Experiment gives unstrained AlSb (sphalerite, F-43m) a = 6.136 Å (298 K). Experiment gives unstrained AlSb (zincblende, F-43m) a density of 4.22 g/cm³. When AlSb (aluminium antimonide) (+4.5% biaxial strain in the (111) plane) is calculated with DFT (PBEsol), the unit-cell edge length a is 6.308 Å, the crystal density is 3.948 g/cm^3, the ⟨dNN⟩ is 2.677 Å, the shortest Sb–X distance (X in the first shell) is 2.677 Å, the maximum distance from Sb to its first-shell neighbors is 2.751 Å and the ε⊥ (normal to the (111) plane) is -2.362 %.
When indium chromium bromide (InCrBr₃) [P2₁/c, No. 14] (-1.5% biaxial strain in the (001) plane) is calculated with DFT-LDA, the largest local magnetic moment (spin contribution) is 4.055 Bohr magnetons.
When cobalt nickel tin silicide (CoNiSnSi) [P4mm, No. 99] is calculated with AM05, the mean atomic volume is 13.5 A^3/atom.
We ran MACE-MPA-0 (machine-learned potential) on magnesium zinc oxide (Mg₂ZnO₃) [C2/m, No. 12] (C2/m order with 44% unlike pairs) and found that its heat of formation is -2.37 eV atom⁻¹.
In the lab, GaN (F-43m) shows a = 4.5 Å (cubic) and a density of 6.095 g/cm³ (zincblende). We ran DFT (PBE) on cubic gallium mononitride and found that its unit-cell edge length a is 4.549 Å, its crystal density is 5.907 g/cm^3 and its ⟨dNN⟩ is 1.970 Å.
When titanium niobium nitride (TiNbN₂) [P4/mmm, No. 123] (+1% uniaxial strain along [001], other dimensions held) is calculated with DFT (PBEsol), the near-Fermi-level density of states (DOS, window half-width ≈ 0.2 eV) is 0.437 states/eV per atom, the average band velocity magnitude at EF is 8.328 10⁵ m/s, the energy difference ΔE with respect to the unstrained lattice is 1.867 meV atom⁻¹ and the σ (uniaxial, tension positive) is 6.847 GPa.
We ran DFT (PBEsol) on AlBNAs [R3m, No. 160] (-2.25% biaxial strain in the (0001) plane) and found that its unit-cell edge length a is 3.178 Å, its cell parameter along the c axis is 16.38 Å, its crystal density is 4.408 g/cm^3, its ⟨dNN⟩ is 1.773 Å, its shortest N–X distance (X in the first shell) is 1.577 Å and its maximum distance from N to its first-shell neighbors is 1.577 Å.
When In₄AlGaSe₃S₃ [Cm, No. 8] is calculated with PBE+D3(BJ), the average electron effective mass is 0.25 m_e.
We ran PET-OMat-S (machine-learned potential) on BiTe [Fm-3m] (remark: doubtful: it includes the strain energy of another functional's geometry) and found that its energy per atom referenced to the P-3m1 structure is 148.8 meV atom⁻¹.
We ran EAM (force field) on intermetallic Pt₃Pd [Cmmm, No. 65] (+1% uniaxial strain along [100]) and found that its mean atomic volume is 14.9 A^3/atom.
When titanium carbide (Ti₈C₅) [R-3m, No. 166] (+0.75% uniaxial strain along [0001]) is calculated with DFT (PBE), the near-Fermi-level density of states (DOS, window half-width ≈ 0.4 eV) is 0.515 states/eV per atom, the energy difference ΔE with respect to the unstrained lattice is 0.590 meV atom⁻¹ and the σ (uniaxial, tension positive) is 2.016 GPa.
As measured, unstrained BN (zincblende, F-43m) has an electronic permittivity of 4.5. When w-BN [P63mc] (-1% biaxial strain in the (11-20) plane) is calculated with DFT (PBEsol), the lowest zone-center optical phonon frequency (negative if imaginary) is 468.4 cm⁻¹ and the ⟨ε∞⟩ is 4.625.
When a two-dimensional (2D) nanosheet of MoS₂ (moly disulfide) is calculated with REBO (force field) (remark: without LO-TO splitting), the highest Γ-point phonon frequency is 503 cm⁻¹.
We ran DFT (PBE) on cobalt palladium silicide (Co₃PdSi₄) [R3, No. 146] (on the lattice of Co3NiSi4) and found that its near-Fermi-level density of states (DOS, window half-width ≈ 0.2 eV) is 0.406 states/eV per atom.
We ran GFN1-xTB (tight binding) on SnSi₂Ge₃ [Imm2, No. 44] (+2.4% biaxial strain in the (001) plane) and found that its energy difference ΔE with respect to the unstrained lattice is 8.491 meV atom⁻¹ and its avg. in-plane stress (+ = tension) is 2.271 GPa.
When tantalum tungsten molybdenum phosphide (TaWMo₂P₄) [Amm2, No. 38] is calculated with AM05, the mean atomic volume is 14.4 A^3/atom.
When potassium scandium hafnium oxide (KScHf₂O₆) [Pmm2, No. 25] is calculated with DFT (PBEsol), the mean atomic volume is 13.8 A^3/atom.
We ran r2SCAN meta-GGA on scandium aluminum nitride (Sc₃AlN₄) [I4/mmm, No. 139] and found that its mean atomic volume is 10.8 A^3/atom.
When Sc2V2GeSi [P4mm] (+1% uniaxial strain along [100]) is calculated with DFT-LDA, the calculated energy gap is 0.00 eV.
When intermetallic PdCuCoSn [P3m1, No. 156] is calculated with PET-OMat-S (machine-learned potential), the heat of formation is 0.16 eV atom⁻¹.
Experimentally, Cr2Te3 (P-31c) has an ordered moment of 2.78 μB (for Cr, the largest of three Cr sites, by neutron scattering, on a single crystal). When Cr2Te3 [R-3] is calculated with DFT-LDA, the largest local magnetic moment (spin contribution) is 2.532 Bohr magnetons.
When LuAlO3 [Imma] (+1.5% shear strain between [100] and [010]) is calculated with WC, the calculated energy gap is 4.48 eV.
We ran DFT (PBEsol) on Sn₃GeO₈ [I-42m, No. 121] (+1.2% biaxial strain in the (001) plane) and found that its energy difference ΔE with respect to the unstrained lattice is 3.928 meV atom⁻¹ and its avg. in-plane stress (+ = tension) is 4.789 GPa.
In the lab, HfO2 (monoclinic, P21/c) shows a formation enthalpy of -1117.6 kJ/mol (298 K, combustion calorimetry). We ran DFT (PBE) on cubic hafnium(IV) oxide (remark: doubtful: it includes the strain energy of another functional's geometry) and found that its heat of formation is -3.37 eV atom⁻¹.
When Si (Fd-3m) is measured, the volume is 20.02 Å³/atom (298 K, diffraction). We ran MACE-MPA-0 (machine-learned potential) on R8 elemental silicon (remark: doubtful: this method may have relaxed the cell to another structure than the given one) and found that its mean atomic volume is 18.4 A^3/atom.
We ran WC on Sc₂S₂Se [I-4m2, No. 119] (at 6 GPa) and found that its mean atomic volume is 22.0 A^3/atom.
Experimentally, SnSb (Fm-3m) has a volume of 28.79 Å³/atom (diffraction). When rock-salt SnSb [Fm-3m] is calculated with SCAN, the mean atomic volume is 28.7 A^3/atom.
When CdGe₂Cl₆ [P-3m1, No. 164] is calculated with rVV10, the crystal density is 3.371 g/cm^3, the ⟨dNN⟩ is 2.706 Å, the unit-cell edge length a is 3.921 Å, the cell parameter along the c axis is 17.40 Å and the mean bond length between the Cl site and its 3 nearest neighbours is 2.706 Å.
We ran vdW-DF2 on Mn₂Rh₂SbAs₃ [Pm, No. 6] and found that its net magnetic moment μ is 0.00 Bohr magnetons per atom.
When intermetallic TaAl [P4/mmm, No. 123] is calculated with r2SCAN meta-GGA, the near-Fermi-level density of states (DOS, window half-width ≈ 0.2 eV) is 0.374 states/eV per atom, the average band velocity magnitude at EF is 6.207 10⁵ m/s, the elastic tensor component C11 is 370.4 GPa, the elastic tensor component C12 is 32.70 GPa, the elastic tensor component C13 is 119.0 GPa and the elastic tensor component C33 is 231.6 GPa.
Experiment gives unstrained CoPb2TeO6 (Fm-3m) a volume of 12.82 Å³/atom (diffraction). When CoPb2TeO6 [Fm-3m] (+3% biaxial strain in the (001) plane) is calculated with PET-OMat-S (machine-learned potential) (remark: not the ground state), the mean atomic volume is 13.7 A^3/atom.
We ran DFT (PBEsol) on a two-dimensional (2D) nanosheet of SnGeBi₄Te₈ and found that its conduction band minimum below the vacuum level is 4.44 eV.